{"compound": "ZrGeSb", "space_group": "P4/nmm", "system": "-1% uniaxial strain along [001]", "method": "HSE06 hybrid DFT", "remark": "without LO-TO splitting", "highest phonon wavenumber at q = 0 (without LO–TO splitting) [cm⁻¹]": 225}
{"compound": "Pt3RhHf2", "space_group": "P4mm, No. 99", "method": "DFT (PBEsol)", "remark": "without LO-TO splitting", "highest phonon wavenumber at q = 0 (without LO–TO splitting) [cm⁻¹]": 173}
{"compound": "Ru3NbB", "space_group": "Pm-3m, No. 221", "method": "SevenNet-l3i5 (machine-learned potential)", "remark": "without LO-TO splitting", "highest phonon wavenumber at q = 0 (without LO–TO splitting) [cm⁻¹]": 531}
{"compound": "T′-lanthanum cuprate", "system": "(100)-plane biaxial strain: -0.75%", "method": "DFT (PBEsol)", "remark": "without LO-TO splitting", "highest phonon wavenumber at q = 0 (without LO–TO splitting) [cm⁻¹]": 488, "observed": "unstrained La2CuO4 (Cmce): highest zone-centre phonon = 684 cm⁻¹ (10 K, infrared reflectance with Kramers-Kronig analysis)"}
{"compound": "PtBa2H4", "space_group": "I4/mmm, No. 139", "system": "in the Sr2PtH4 lattice", "method": "r2SCAN meta-GGA", "remark": "without LO-TO splitting", "highest phonon wavenumber at q = 0 (without LO–TO splitting) [cm⁻¹]": 2045}
{"compound": "Ga3Pb3Ge2SbO14", "space_group": "P321, No. 150", "method": "r2SCAN meta-GGA", "remark": "without LO-TO splitting", "highest phonon wavenumber at q = 0 (without LO–TO splitting) [cm⁻¹]": 838}
{"compound": "Ir2O3", "space_group": "R-3c", "method": "MACE-MPA-0 (machine-learned potential)", "remark": "without LO-TO splitting", "highest phonon wavenumber at q = 0 (without LO–TO splitting) [cm⁻¹]": 505}
{"compound": "rock-salt MgSe", "space_group": "Fm-3m", "system": "+2.4% uniaxial strain along [001]", "method": "DFT (PBEsol)", "remark": "without LO-TO splitting", "highest phonon wavenumber at q = 0 (without LO–TO splitting) [cm⁻¹]": 201}
{"compound": "Na2MoBr6", "space_group": "R-3", "method": "rVV10", "remark": "without LO-TO splitting", "highest phonon wavenumber at q = 0 (without LO–TO splitting) [cm⁻¹]": 220}
{"compound": "GaB2P3", "space_group": "P3m1, No. 156", "method": "MACE-MPA-0 (machine-learned potential)", "remark": "without LO-TO splitting", "highest phonon wavenumber at q = 0 (without LO–TO splitting) [cm⁻¹]": 562}
{"compound": "AuNi2ZnN", "space_group": "P4/mmm, No. 123", "system": "in the MgNi2AuN lattice", "method": "DFT (PBEsol)", "remark": "without LO-TO splitting", "highest phonon wavenumber at q = 0 (without LO–TO splitting) [cm⁻¹]": 547}
{"compound": "Sn3Se4Te2", "space_group": "P3m1, No. 156", "method": "r²SCAN+D3(BJ)", "remark": "without LO-TO splitting", "highest phonon wavenumber at q = 0 (without LO–TO splitting) [cm⁻¹]": 243}
{"compound": "SnPb2MgS4", "space_group": "C2/m, No. 12", "system": "3 GPa", "method": "r2SCAN meta-GGA", "remark": "without LO-TO splitting", "highest phonon wavenumber at q = 0 (without LO–TO splitting) [cm⁻¹]": 263}
{"compound": "CuAsS", "space_group": "P-3m1, No. 164", "method": "DFT (PBEsol)", "remark": "without LO-TO splitting", "highest phonon wavenumber at q = 0 (without LO–TO splitting) [cm⁻¹]": 352}
{"compound": "Hg2CdMgS4", "space_group": "I-42m, No. 121", "method": "SOGGA11", "remark": "without LO-TO splitting", "highest phonon wavenumber at q = 0 (without LO–TO splitting) [cm⁻¹]": 289}
{"compound": "monoclinic gallium(III) selenide", "system": "(001)-plane biaxial strain: +0.8%", "method": "r2SCAN meta-GGA", "remark": "without LO-TO splitting", "highest phonon wavenumber at q = 0 (without LO–TO splitting) [cm⁻¹]": 282}